DFT results

compound  space group  case  method  remark  result  lab value
hexagonal BaPd$_{2}$Al$_{9}$  P6/mmm  Ni at the Pd position, sublattice concentration 1/4  OFR2  doubtful: it includes the strain energy of another functional's geometry  substitution energy -0.03 eV  -
monoclinic V$_{2}$TaNb$_{2}$C$_{5}$  C2/m  neutral C vacancy defect (next to 2 Nb and 4 V), cell size N$_{atoms}$ = 30  PBEsol  -  mean outward shift of the defect site's first shell of neighbours 0.106 Å; largest shift of a host atom 0.130 Å  -
monoclinic SnSi$_{7}$Ge$_{8}$  C2  P at the Ge position (site 2 of 4), sublattice concentration 1/24  r2SCAN  -  lattice constant a 7.919 Å; lattice constant b 11.23 Å; lattice constant c 7.917 Å; mean distance from the doped site to its 4 nearest neighbours 2.388 Å; change in volume per atom -0.506 %  -
monoclinic BaYLiSe$_{3}$  P2$_{1}$/m  -  PBEsol  -  volume 26.8 Å³ per atom  -
tetragonal TaNb$_{2}$O$_{6}$ (100) surface  P4$_{2}$/mnm  film 9.8 angstroms in thickness  optB88-vdW  -  ionization potential 5.14 eV  -
USi2  I41/amd  (100) surface, 5.8 Å film  HSE06  doubtful: it includes the strain energy of another functional's geometry  surface energy 1.65 J/m²  -
trigonal IrCo$_{3}$Ni$_{2}$ (11$\bar{2}$0) surface  P3m1  film 7.7 angstroms in thickness  HSE06  doubtful: the run may have ended in a false, metastable or unconverged electronic or spin state  largest spin moment on one atom 2.296 μB  -
orthorhombic CaGa$_{2}$Al (001) surface  Pnma  film 16.7 angstroms in thickness  WC  -  work function 3.51 eV  -
monoclinic Mo$_{8}$MgAl$_{39}$  C2  -  r2SCAN+SOC  -  density of states within about 0.4 eV of the Fermi level 0.189 states/eV per atom  -
cubic AgCuSn (110) surface  F$\bar{4}$3m  film 6.4 angstroms in thickness  HSE06  -  computed band gap 0.00 eV  -
Cu2CdGeSe4  Pc  Ag substituting for Cd, 1 in 4  r2SCAN+rVV10  doubtful: it includes the strain energy of another functional's geometry  substitution energy 1.11 eV  -
TiVSi4  C2/m  (001) surface, 21.2 Å film  PBEsol  -  surface energy 1.49 J/m²  -
KAu2AsSe4  I222  -  PBEsol  -  median energy of the optical transitions 3.325 eV  -
orthorhombic Au$_{4}$CuGa (010) surface  Cmmm  film 21.7 angstroms in thickness  vdW-DF3-opt2  doubtful: it includes the strain energy of another functional's geometry  surface energy 0.99 J/m²  -
WMn2  Fd-3m  Cr substituting for Mn, 1 in 16  HSE06  doubtful: the cell isn't fully relaxed  density of states within about 0.4 eV of the Fermi level 0.824 states/eV per atom  -
trigonal Ho$_{2}$CN$_{2}$O$_{2}$  P$\bar{3}$m1  -  PBEsol  -  largest spin moment on one atom 3.845 μB  -
rhombohedral TiPd$_{4}$Al$_{3}$ (11$\bar{2}$0) surface  R$\bar{3}$m  film 8.7 angstroms in thickness  HSE06  -  density of states within about 0.2 eV of the Fermi level 0.369 states/eV per atom  -
tetragonal Mg$_{3}$Sc$_{4}$Hf (110) surface  P4/mmm  film 11.4 angstroms in thickness  optB88-vdW  -  work function 3.48 eV  -
Ba3La6CoCu2  P-31m  -  PET-OMat-S (machine-learned potential)  doubtful: the cell and its end members may not have kept one structure  energy of mixing from BaLa2Co and BaLa2Cu in the P-3m1 structure -15.58 meV/atom  -
SrAuAg  P-6m2  -  LDA  -  computed band gap 0.00 eV  -
rhombohedral SrMgPd$_{2}$ (11$\bar{2}$0) surface  R$\bar{3}$m  film 9.0 angstroms in thickness  PET-MAD-S 1.6 (machine-learned potential)  -  surface energy 0.99 J/m²  -
Y3NiAl3Ge2  P31m  neutral Ge-on-Al antisite, 27-atom cell, from the pure elements  r2SCAN+SOC  -  defect formation energy 0.37 eV  -
Li3HTeO4  P21/m  -  r2SCAN+D3(BJ)  -  lattice constant a 5.375 Å; lattice constant b 6.287 Å; lattice constant c 6.516 Å  -
SrZrO3  Pnma  Bi substituting for Sr, 1 in 8  r2SCAN  -  computed widest gap near the Fermi level 2.666 eV; computed gap between filled and empty levels 1.237 eV  -
tetragonal MnNi$_{3}$ (100) surface  I4/mmm  film 8.8 angstroms in thickness  r2SCAN  -  surface energy 2.39 J/m²  -
MAX-phase Zr$_{2}$GaC  -  -  SevenNet-0 (machine-learned potential)  -  energy of formation -0.76 eV per atom  -
monoclinic MgFeF$_{4}$ (001) surface  C2/c  film 7.1 angstroms in thickness  r2SCAN  -  largest spin moment on one atom 3.496 μB  -
InSiTe$_{3}$  -  neutral Te vacancy defect in a sheet, cell size N$_{atoms}$ = 30  HSEsol  doubtful  ionization potential 5.60 eV  -
tetragonal PtAg$_{3}$Zn$_{4}$  P4/mmm  -  LDA  -  density of states within about 0.2 eV of the Fermi level 0.289 states/eV per atom  -
tetragonal Sn$_{2}$TiO$_{4}$  P4$_{2}$/mbc  -  DD-RSH-CAM  -  computed widest gap near the Fermi level 2.328 eV; computed gap between filled and empty levels 2.328 eV  band gap = 1.5 eV (powder, surface photovoltage spectroscopy)
orthorhombic CaPd$_{2}$Sn (100) surface  Pna2$_{1}$  film 11.2 angstroms in thickness  r2SCAN  -  mean distance to the nearest neighbour 2.721 Å; distance between the film's outermost nuclei 10.21 Å; shortest distance between two atoms 2.592 Å  -
tetragonal Sc$_{4}$FeZn$_{3}$ (110) surface  P4/mmm  film 4.5 angstroms in thickness  HSE06  -  computed band gap 0.00 eV  -